Computed values

At the Tersoff (force field) level, Si5Ge3 [P-43m] (-1.2% biaxial strain in the (111) plane) shows an E$_{strain}$ of 3.918 meV atom⁻¹ and a half-trace of the in-plane stress tensor (compression negative) of -2.534 GPa. At the PET-OMat-S+D3(BJ) (machine-learned potential) level, defect chalcopyrite ZnGa$_2$Se$_4$ (biaxially strained by +3% in the (001) plane, cell otherwise fixed) shows an E$_{strain}$ of 11.48 meV atom⁻¹ and a half-trace of the in-plane stress tensor (compression negative) of 2.409 GPa. According to DFT-r2SCAN, Li4NiHg2Sn [R3m] (-0.8% uniaxial strain along [0001]) has a unit cell dimension a of 4.492 angstrom, a lattice parameter c of 22.43 angstrom, a volumetric mass density of 7.708 g/cc, a mean nearest-neighbour (NN) spacing of 2.637 angstrom, a shortest Li–neighbor distance in the first coordination shell of 2.496 angstrom and a maximum distance from Li to its first-shell neighbors of 3.373 angstrom. At the DFT-PBE level, AlAuO12Sb4 [No. 10] ((010)-plane biaxial strain: +0.8%) shows a V/N of 13 Å^3/atom. According to DFT (LDA), GaAlAsSb [No. 156] (same cell size and shape as GaAlPSb) has a mean nearest-neighbour (NN) spacing of 2.445 angstrom and a mean distance between the arsenic site and the 4 closest atoms of 2.435 angstrom. At the DFT-r2SCAN level, WO3 [Pm-3m] (-3% uniaxial strain along [110]) shows a V/N of 14 Å^3/atom. In experiments on unstrained WO3 (P21/c), the volume is 13.24 Å³/atom (diffraction). According to DFT-PBEsol, MnZnPI [No. 8] has a mean density of states in a window of roughly ±0.4 eV centred on E$_F$ of 0.179 states/eV per atom and a maximum spin magnetic moment on a single atom of 3.962 μB. According to PBE+D4, InAlAsSb [No. 25] has a polycrystalline shear modulus in the Voigt-Reuss-Hill approximation of 27.39 GPa and an isotropic Young's modulus in the Voigt–Reuss–Hill (VRH) scheme of 70.28 GPa. At the WC level, rock-salt SiC [No. 225] (remark: doubtful: it includes the strain energy of another functional's geometry) shows an energy difference ΔE with respect to the zincblende phase of 688.5 meV atom⁻¹. At the DFT-PBEsol level, MgCd$_2$ZnTe$_4$ [No. 6] shows an average electron effective mass of 0.09 m0. According to PBE+D3(BJ), zinc-blende CdS [F-43m] (remark: doubtful) has a low-frequency dielectric constant of 10. Measurements on CdS (hexagonal, P63mc) find a static permittivity of 8.9 (single crystal). At the DFT-PBE level, AgAl [No. 187] (+2% (0001) biaxial strain) shows a mean density of states in a window of roughly ±0.2 eV centred on E$_F$ of 0.262 states/eV per atom and a mean Fermi speed of 9.618 10⁵ m/s. At the PET-OMat-S (machine-learned potential) level, Si$_2$CO$_6$ [No. 5] (-1% (001) biaxial strain) shows an E$_{strain}$ of 1.103 meV atom⁻¹ and a half-trace of the in-plane stress tensor (compression negative) of -1.664 GPa. At the DFT-PBE level, GaSc3N4 [Imma] shows a volumetric mass density of 4.838 g/cc, a mean nearest-neighbour (NN) spacing of 2.178 angstrom, a unit cell dimension a of 4.488 angstrom, a b of 4.508 angstrom and a lattice parameter c of 17.68 angstrom. At the DFT-PBEsol level, MnNF [No. 31] (under uniaxial strain of -1% in the [001] direction) shows a V/N of 10 Å^3/atom. At the DFT-PBE level, Pt shows a mean density of states in a window of roughly ±0.2 eV centred on E$_F$ of 1.885 states/eV per atom, a mean Fermi speed of 4.083 10⁵ m/s, a polycrystalline shear modulus in the Voigt-Reuss-Hill approximation of 56.83 GPa, an isotropic Young's modulus in the Voigt–Reuss–Hill (VRH) scheme of 158.3 GPa, a C$_{11}$ of 302.4 GPa and a C$_{12}$ of 216.6 GPa. In the lab, it shows a shear modulus of 61 GPa (fcc, commercial purity), a Young's modulus of 170 GPa (fcc), a C11 of 346.7 GPa (fcc, 298 K) and a C12 of 250.7 GPa (cubic, single crystal).